- Ga26AlN27 (Fm-3m), (100) surface: r2SCAN ionisation energy 4.76 eV
- CaNiSi2O6 (110) surface (C2/c, monoclinic): r2SCAN+U ionisation energy 7.24 eV
- Ni3(PO4)2·8H2O (C2/m), (010) surface: r2SCAN+U+rVV10 ionisation energy 6.00 eV
- ScSbO4 (010) surface (C2/c, monoclinic): r2SCAN ionisation energy 8.41 eV
- Ba5SrO6 (131) surface (C2/m, monoclinic): r2SCAN ionisation energy 3.19 eV
- Y2Be2GeO7 (100) surface (P-421m, tetragonal): r2SCAN ionisation energy 6.21 eV
- CaPbTe2 (R-3m), (10-14) surface: r2SCAN+rVV10 ionisation energy 4.65 eV
- defect chalcopyrite zinc aluminum telluride (100) surface: r2SCAN+rVV10 ionisation energy 5.53 eV
- Pb2AuI7 (010) surface (P-1, triclinic): r2SCAN+rVV10 ionisation energy 6.65 eV
- Ba3La2O6 (01-13) surface (P-3m1, trigonal): r2SCAN ionisation energy 3.88 eV
- HfSi2O6 (001) surface (P42/mnm, tetragonal): r2SCAN ionisation energy 7.04 eV
- barium trisulfide (BaS3) (P-421m, tetragonal), (101) slab: r2SCAN+rVV10 ionisation energy 4.60 eV
- CsNaTiO3 (110) surface (Cmcm, orthorhombic): r2SCAN ionisation energy 3.78 eV
- GaBF4 (I-42m), (110) surface: r2SCAN ionisation energy 7.91 eV
- Rb2TaNiS4 (001) surface (C2/c, monoclinic): r2SCAN+rVV10 ionisation energy 3.77 eV
- dolerophanite (copper(II) oxysulfate), (10-1) slab: r2SCAN ionisation energy 7.02 eV
- MnB2O4 (P21/c), (100) surface: r2SCAN+U ionisation energy 5.16 eV
- AgCu2PS4 (010) surface (Pmn21, orthorhombic): r2SCAN ionisation energy 5.34 eV
- K8Ag8Bi7GaCl40 (P-1), (112) surface: r2SCAN ionisation energy 6.34 eV
- ordered In0.2Al0.8Sb (120) surface (I-4, tetragonal): r2SCAN ionisation energy 5.03 eV
- pyrite-type CdSe2 (100) surface (Pa-3, cubic): r2SCAN+rVV10 ionisation energy 5.15 eV
- Ag2CdSiTe2S2 (100) surface (C2, monoclinic): r2SCAN+rVV10 ionisation energy 5.00 eV
- barium nitridoborate (Ba3B2N4) (P212121, orthorhombic), (011) slab: r2SCAN+rVV10 ionisation energy 2.84 eV
- Li2BrCl (P4/mmm), (110) surface: r2SCAN ionisation energy 7.17 eV
- Bi3ScS6 (11-20) surface (R-3, rhombohedral): r2SCAN+rVV10 ionisation energy 5.62 eV
- AgHgGaS3 (010) surface (Cm, monoclinic): r2SCAN ionisation energy 5.97 eV
- sphalerite zinc monoselenide (110) surface: r2SCAN ionisation energy 5.94 eV [measured: ionisation energy = 6.82 eV ((110) face)]